DFT results

Crystal; Space group; Case; measured; Method; Remark; Calculated smallest direct gap [eV]
In4Cu4Se7S; Imm2, no. 44; -3.6% [010] uniaxial strain, lateral dimensions fixed; -; HSE06; -; 0.758
B4P3As; I-42m; -3% uniaxial strain along [001]; -; QSGW; -; 1.648
TeSbCl; P3m1; -; -; DD-PBE0; -; 1.481
TaLi7O6; R3, no. 146; (10-10)-plane biaxial strain: +1%, cell clamped out of plane; -; DD-r²SCANH; -; 7.764
Si2GeO6; C2, no. 5; -; -; GW (G0W0@PBE); -; 8.055
Hg4Cd2S3Se3; Cm, no. 8; -; -; HSE06; -; 0.578
Zr3SSe3Te2; P3m1, no. 156; +1.2% biaxial strain parallel to (0001); -; HSE06+D3(BJ); doubtful; 0.594
KInSe2; R-3m; -; KInSe2 (C2/c): optical gap = 2.71 eV (at an unstated temperature, from a Tauc plot of absorption, on a film); mBEEF; -; 1.965